## rhombohedral Ba$_2$YSbO$_6$ in #148
GAM results
remark: without LO-TO splitting
highest-frequency Γ mode without LO–TO splitting: 705 cm⁻¹

## orthorhombic LaCu$_4$In in #65
DFT (PBEsol) results
remark: without LO-TO splitting
highest-frequency Γ mode without LO–TO splitting: 232 cm⁻¹

## LaNiGa3 in I4mm
SOGGA results
remark: without LO-TO splitting
highest-frequency Γ mode without LO–TO splitting: 256 cm⁻¹

## rhombohedral Pb$_3$CdSe$_2$Te$_2$ in #160
DFT-LDA results
remark: without LO-TO splitting
highest-frequency Γ mode without LO–TO splitting: 143 cm⁻¹

## HfTiAg in P4/nmm
HSE06 hybrid DFT results
remark: without LO-TO splitting
highest-frequency Γ mode without LO–TO splitting: 292 cm⁻¹

## tetragonal Sc$_2$NiIn in #123
r2SCAN meta-GGA results
remark: without LO-TO splitting
highest-frequency Γ mode without LO–TO splitting: 253 cm⁻¹

## cubic SrAlO$_3$ in #221, sheared by +4.5% between the [110] and [001] axes
WC results
remark: without LO-TO splitting
highest-frequency Γ mode without LO–TO splitting: 673 cm⁻¹

## monoclinic PtSeTe in #12, sheared by +0.75% between the [010] and [001] axes
r2SCAN+D3(BJ) results
remark: without LO-TO splitting
highest-frequency Γ mode without LO–TO splitting: 214 cm⁻¹

## monoclinic Ba$_3$Mg$_2$As$_4$ in #12, at 6 GPa
r2SCAN meta-GGA results
remark: without LO-TO splitting
highest-frequency Γ mode without LO–TO splitting: 302 cm⁻¹

## orthorhombic La$_3$In$_2$ in #71
PET-OMat-S (machine-learned potential) results
remark: without LO-TO splitting
highest-frequency Γ mode without LO–TO splitting: 142 cm⁻¹

## SnSe2 in I-42d, -4.5% uniaxial strain along [110]
vdW-DF2 results
remark: doubtful: it relaxed to a cell whose proportions differ from the given one's by over 8%; without LO-TO splitting
highest-frequency Γ mode without LO–TO splitting: 206 cm⁻¹

## orthorhombic GaAl$_3$AsSb$_3$ in #38, at 1 GPa
N12 results
remark: without LO-TO splitting
highest-frequency Γ mode without LO–TO splitting: 357 cm⁻¹

## trigonal Sn$_3$Pt$_2$S$_8$Se$_2$ in #156, uniaxial [11$\bar{2}$0] strain of -1.5%
PET-OMat-S+D3(BJ) (machine-learned potential) results
remark: without LO-TO splitting
highest-frequency Γ mode without LO–TO splitting: 351 cm⁻¹

## AlSiP in R3m
r2SCAN meta-GGA results
remark: without LO-TO splitting
highest-frequency Γ mode without LO–TO splitting: 500 cm⁻¹

## trigonal GaSi$_2$HS in #156
rev-vdW-DF2 results
remark: without LO-TO splitting
highest-frequency Γ mode without LO–TO splitting: 2098 cm⁻¹

## rhombohedral Na$_2$NiO$_2$ in #166, same cell size and shape as Ag$_2$NiO$_2$
r2SCAN meta-GGA results
remark: without LO-TO splitting
highest-frequency Γ mode without LO–TO splitting: 528 cm⁻¹

## tetragonal Pd$_2$PtAl in #123
DFT (PBEsol) results
remark: without LO-TO splitting
highest-frequency Γ mode without LO–TO splitting: 337 cm⁻¹

## tetragonal GdFe$_2$Si$_2$ in #139
r2SCAN meta-GGA results
remark: doubtful; without LO-TO splitting
highest-frequency Γ mode without LO–TO splitting: 403 cm⁻¹

## rhombohedral Cs$_3$Ag$_3$P$_2$ in #166
DFT (PBEsol) results
remark: without LO-TO splitting
highest-frequency Γ mode without LO–TO splitting: 308 cm⁻¹

## LiInS2 in R-3m
MACE-MPA-0 (machine-learned potential) results
remark: without LO-TO splitting
highest-frequency Γ mode without LO–TO splitting: 288 cm⁻¹
lab value: LiInS2 (Pna21): highest zone-centre phonon 400.4 cm⁻¹ (single crystal, polarized infrared reflectivity fit)

## rhombohedral Zn$_3$HgS$_2$Se$_2$ in #160
DFT (PBEsol) results
remark: without LO-TO splitting
highest-frequency Γ mode without LO–TO splitting: 322 cm⁻¹

## rhombohedral Ge$_4$SnSe$_3$Te$_2$ in #160
DFT (PBEsol) results
remark: without LO-TO splitting
highest-frequency Γ mode without LO–TO splitting: 181 cm⁻¹

## trigonal Pb$_5$SnS$_6$ in #164
DFT (PBEsol) results
remark: without LO-TO splitting
highest-frequency Γ mode without LO–TO splitting: 234 cm⁻¹

## hexagonal Ba$_3$As$_2$P in #189
PET-OMAD-S+D3(BJ) (machine-learned potential) results
remark: without LO-TO splitting
highest-frequency Γ mode without LO–TO splitting: 425 cm⁻¹

## Cd4S3Te in Cm, -0.5% uniaxial strain along [100]
HSE06 hybrid DFT results
remark: without LO-TO splitting
highest-frequency Γ mode without LO–TO splitting: 279 cm⁻¹

## Nb2Cr3Co in R-3m
HSE03 results
remark: without LO-TO splitting
highest-frequency Γ mode without LO–TO splitting: 362 cm⁻¹

## trigonal SnGeCO$_6$ in #149
MACE-MPA-0+D3(BJ) (machine-learned potential) results
remark: without LO-TO splitting
highest-frequency Γ mode without LO–TO splitting: 775 cm⁻¹

## monoclinic Be$_2$Zn$_4$S$_2$TeSe$_3$ in #5
r2SCAN meta-GGA results
remark: without LO-TO splitting
highest-frequency Γ mode without LO–TO splitting: 513 cm⁻¹

## trigonal B$_4$N$_2$PAs in #156, at 12 GPa
HSE06 hybrid DFT results
remark: without LO-TO splitting
highest-frequency Γ mode without LO–TO splitting: 1092 cm⁻¹

## ScAgCuCd in F-43m, on the lattice of ScAgCuIn
SevenNet-l3i5 (machine-learned potential) results
remark: without LO-TO splitting
highest-frequency Γ mode without LO–TO splitting: 171 cm⁻¹

## orthorhombic VRh in #65
SevenNet-l3i5 (machine-learned potential) results
remark: without LO-TO splitting
highest-frequency Γ mode without LO–TO splitting: 251 cm⁻¹

## Al4GaInP6 in P3m1, No. 156, (0001) biaxial strain, ε∥ = -3%, ε⊥ = 0
DFT (PBEsol) results
remark: without LO-TO splitting
highest-frequency Γ mode without LO–TO splitting: 498 cm⁻¹